Computed values

Compound	Space group	Case	Method	Atomic volume [Å3/atom]	expt.
ordered Sn0.25Ge0.25Si0.5O2	Pm, monoclinic	under biaxial strain of -0.75% in the (001) plane	rigid-ion Morse (force field)	9.4	-
ordered Ta0.5Nb0.5B	Cc, monoclinic	-	PET-OMat-S (machine-learned potential)	11.5	-
ordered Mg0.5Cd0.5GaAlO4	Imm2, orthorhombic	ε_[100] = -1%, uniaxial	DFT (PBEsol)	10.5	-
ordered W0.25Mo0.75N	P-3m1, trigonal	under biaxial strain of +1% in the (0001) plane	DFT (PBEsol)	10.1	-
τ-AlMn	-	-	DFT (PBEsol)	12.9	-
gamma-InSe	R3m	-0.5% biaxial strain in the (0001) plane	PBE+D3(BJ)	29.1	-
rock salt ScN	Fm-3m, cubic	-	r2SCAN meta-GGA	11.5	volume = 10.94 Å³/atom (diffraction)
zinc blende InSb	-	-	revTPSS	35.1	volume = 33.85 Å³/atom (diffraction)
Al3NPAs	P3m1, trigonal	ε_[0001] = +1.2%, uniaxial	DFT (PBEsol)	17.6	-
HfZr3AlN3	P-6m2, hexagonal	-	PET-OMAD-S (machine-learned potential)	13.8	-
ordered Sc0.75Al0.125In0.125N	P2/m, monoclinic	-	PET-OMAD-S (machine-learned potential)	11.0	-
C15 NaPt2	Fd-3m	at 2.5 GPa	DFT (PBE)	17.9	NaPt2 (Fd-3m) at ambient pressure: volume = 17.45 Å³/atom (diffraction)